Relaxed structures from a DFT study of Mn on Hf's site in HfO2 (P42/nmc)

They can include metastable forms and reference structures, such as a clean host or a free molecule. Learned potentials proposed many of the starting structures, and made any amorphous part.

A periodic cell (Hf19MnO40, charge -4, net moment 5 μB), relaxed in DD-RSH-CAM:
60
Lattice="3.5764 7.1528 -5.2019 3.5764 7.1528 5.2019 7.1528 -3.5764 -5.2019" pbc="T T T"
O 9.812 2.808 -8.129
O 7.985 4.5 -7.525
Hf 9.925 4.567 -6.68
Hf 6.249 4.444 -6.347
O 9.322 6.249 -5.71
O 6.293 2.546 -5.493
O 9.741 2.819 -5.505
O 13.372 9.654 -5.477
O 6.303 6.321 -5.442
O 7.995 8.212 -4.993
O 8.175 0.899 -4.854
O 11.54 7.981 -4.923
O 7.788 4.462 -4.816
O 4.698 4.4 -4.681
Hf 8.003 -1.043 -4.071
Hf 4.51 2.438 -4.038
Hf 8.077 6.361 -4.016
Hf 8.078 2.696 -3.89
Hf 11.627 9.831 -3.943
Hf 4.545 6.183 -3.759
Hf 11.875 6.258 -3.796
Hf 7.998 9.888 -3.727
O 6.246 -0.929 -3.06
O 9.893 6.446 -3.125
O 9.973 2.746 -2.88
O 6.146 2.818 -2.86
O 6.374 6.127 -2.869
O 9.882 9.781 -2.89
O 6.107 10.01 -2.932
O 2.908 2.867 -2.742
O 4.527 8.013 -2.498
O 4.449 0.779 -2.421
O 8.024 8.093 -2.427
O 7.995 1.292 -2.319
O 8.18 4.424 -2.312
O 11.719 8.065 -2.332
O 4.477 4.846 -2.018
O 8.006 11.242 -2.012
Hf 6.375 4.497 -1.388
Hf 9.81 7.967 -1.448
Hf 2.722 0.881 -1.316
Hf 6.288 0.89 -1.293
Hf 9.918 4.273 -1.271
Mn 6.26 7.994 -1.297
Hf 6.08 11.435 -1.336
Hf 2.681 4.486 -1.141
O 10.215 6.18 -0.573
O 2.537 2.612 -0.289
O 6.346 2.787 -0.251
O 6.218 6.143 -0.129
O 6.342 9.809 -0.115
O 0.857 0.707 0.182
O 8.338 7.811 0.189
O 4.197 8.242 0.178
O 8.231 4.514 0.262
O 4.2 4.508 0.521
Hf 4.492 6.484 1.159
Hf 7.806 6.228 1.401
O 6.047 6.063 2.49
O 4.525 8.175 2.799

A periodic cell (Hf19MnO40, charge -4, net moment 1 μB), relaxed in DD-RSH-CAM with forces of up to 0.13 eV/Å left:
60
Lattice="3.5764 7.1528 -5.2019 3.5764 7.1528 5.2019 7.1528 -3.5764 -5.2019" pbc="T T T"
O 9.846 2.526 -8.134
O 8.166 4.484 -7.515
Hf 9.954 4.485 -6.574
Hf 6.373 4.457 -6.438
O 6.447 2.597 -5.596
O 9.568 2.757 -5.597
O 9.652 6.261 -5.605
O 13.391 9.717 -5.504
O 6.282 6.336 -5.443
O 8.05 8.13 -5.069
O 4.661 4.428 -4.924
O 8.165 0.827 -4.842
O 7.865 4.51 -4.82
O 11.281 8.052 -4.843
Hf 8.099 -1.03 -3.952
Hf 8.071 6.388 -3.989
Hf 4.31 2.651 -3.888
Hf 8.042 2.673 -3.915
Hf 4.56 6.219 -3.863
Hf 11.697 6.221 -3.883
Hf 11.652 9.816 -3.907
Hf 8.057 9.865 -3.909
O 6.318 -0.729 -2.951
O 6.171 2.598 -2.972
O 9.923 2.708 -2.955
O 9.872 10.051 -2.953
O 6.348 6.048 -2.925
O 9.801 6.025 -2.937
O 6.262 10.052 -2.94
O 2.651 2.859 -2.696
O 8.224 8.088 -2.605
O 4.406 8.013 -2.545
O 4.421 0.904 -2.405
O 4.453 4.498 -2.3
O 11.538 8.03 -2.308
O 8.127 11.673 -2.316
O 8.061 1.097 -2.234
O 8.039 4.183 -2.224
Hf 6.246 4.533 -1.382
Hf 6.328 11.611 -1.443
Hf 2.707 0.892 -1.333
Hf 6.252 0.972 -1.339
Hf 9.845 4.383 -1.336
Hf 9.754 7.998 -1.349
Hf 2.612 4.485 -1.22
O 9.914 6.222 -0.366
O 6.155 2.792 -0.328
O 2.634 2.607 -0.244
O 6.32 6.108 -0.138
Mn 6.215 8.103 -0.086
O 6.171 10.079 -0.142
O 0.848 0.803 0.17
O 4.257 8.026 0.223
O 8.186 8.044 0.201
O 4.268 4.541 0.284
O 8.237 4.455 0.323
Hf 8.05 6.266 1.31
Hf 4.664 6.291 1.354
O 6.368 6.105 2.489
O 4.537 8.005 2.835

A periodic cell (Hf19MnO40, charge -4, net moment 5 μB), relaxed in DD-RSH-CAM with forces of up to 0.13 eV/Å left:
60
Lattice="3.5764 7.1528 -5.2019 3.5764 7.1528 5.2019 7.1528 -3.5764 -5.2019" pbc="T T T"
O 9.829 2.826 -8.126
O 7.938 4.424 -7.53
Hf 9.88 4.527 -6.69
Hf 6.255 4.478 -6.297
O 9.425 6.321 -5.815
O 6.322 2.555 -5.47
O 9.763 2.806 -5.468
O 6.374 6.381 -5.454
O 13.286 9.659 -5.442
O 11.482 7.954 -4.952
O 8.116 8.264 -5.019
O 8.206 0.887 -4.839
O 7.886 4.473 -4.838
O 4.722 4.432 -4.653
Hf 7.995 -1.057 -4.078
Hf 8.109 6.42 -4.085
Hf 4.458 2.4 -4.035
Hf 8.061 2.681 -3.869
Hf 11.628 9.833 -3.905
Hf 11.9 6.24 -3.8
Hf 4.582 6.199 -3.701
Hf 7.954 9.895 -3.712
O 6.212 -1.118 -3.155
O 9.89 6.475 -3.153
O 6.44 6.085 -2.883
O 9.85 9.698 -2.921
O 6.096 10.005 -2.888
O 9.956 2.592 -2.821
O 6.151 2.775 -2.822
O 2.921 2.906 -2.667
O 7.993 8.068 -2.458
O 4.552 0.786 -2.426
O 4.549 8.025 -2.433
O 7.92 1.044 -2.314
O 8.19 4.313 -2.316
O 11.742 8.089 -2.329
O 4.494 4.874 -1.982
O 8.034 11.217 -1.982
Hf 2.695 0.892 -1.513
Hf 9.805 7.987 -1.487
Hf 6.403 4.557 -1.375
Hf 6.129 11.528 -1.369
Mn 6.278 8.039 -1.261
Hf 6.226 1.08 -1.213
Hf 9.881 4.287 -1.207
Hf 2.699 4.458 -1.09
O 10.236 6.198 -0.605
O 2.559 2.556 -0.258
O 6.371 2.855 -0.238
O 6.18 6.181 -0.119
O 6.337 9.904 -0.118
O 8.332 7.812 0.135
O 0.812 0.673 0.205
O 8.18 4.559 0.243
O 4.165 8.281 0.156
O 4.206 4.51 0.552
Hf 4.495 6.543 1.171
Hf 7.781 6.27 1.4
O 6.034 6.033 2.533
O 4.407 8.151 2.794

A periodic cell (Hf19MnO40, charge -3, net moment 4 μB), relaxed in DD-RSH-CAM with forces of up to 0.13 eV/Å left:
60
Lattice="3.5764 7.1528 -5.2019 3.5764 7.1528 5.2019 7.1528 -3.5764 -5.2019" pbc="T T T"
O 9.812 2.811 -8.094
O 7.948 4.454 -7.546
Hf 9.895 4.539 -6.68
Hf 6.262 4.465 -6.319
O 9.452 6.335 -5.806
O 6.333 2.56 -5.452
O 9.762 2.802 -5.456
O 6.383 6.349 -5.471
O 13.363 9.652 -5.421
O 11.469 7.992 -4.967
O 8.059 8.246 -5.026
O 8.187 0.892 -4.858
O 7.905 4.472 -4.851
O 4.755 4.425 -4.657
Hf 8.002 -1.037 -4.079
Hf 8.099 6.402 -4.077
Hf 4.488 2.451 -4.044
Hf 8.049 2.682 -3.883
Hf 11.631 9.831 -3.901
Hf 11.858 6.288 -3.807
Hf 4.551 6.197 -3.712
Hf 7.989 9.897 -3.711
O 6.219 -1.115 -3.15
O 9.881 6.474 -3.149
O 6.426 6.073 -2.903
O 9.872 9.715 -2.883
O 6.105 10.022 -2.915
O 9.96 2.584 -2.811
O 6.135 2.775 -2.804
O 2.897 2.85 -2.725
O 4.541 8.016 -2.451
O 7.994 8.08 -2.454
O 4.481 0.785 -2.43
O 7.905 1.051 -2.32
O 8.191 4.297 -2.314
O 11.73 8.067 -2.349
O 4.484 4.86 -1.998
O 8.04 11.234 -1.998
Hf 9.787 7.976 -1.472
Hf 2.683 0.891 -1.386
Hf 6.397 4.56 -1.383
Hf 6.125 11.526 -1.389
Mn 6.269 8.042 -1.252
Hf 6.196 1.093 -1.229
Hf 9.902 4.268 -1.227
Hf 2.684 4.472 -1.12
O 10.215 6.179 -0.604
O 2.547 2.589 -0.281
O 6.298 2.858 -0.208
O 6.195 6.184 -0.124
O 6.325 9.905 -0.128
O 0.876 0.692 0.18
O 8.197 4.52 0.236
O 8.314 7.833 0.165
O 4.201 8.259 0.167
O 4.189 4.513 0.541
Hf 4.458 6.489 1.158
Hf 7.819 6.223 1.397
O 6.05 6.089 2.481
O 4.461 8.15 2.772
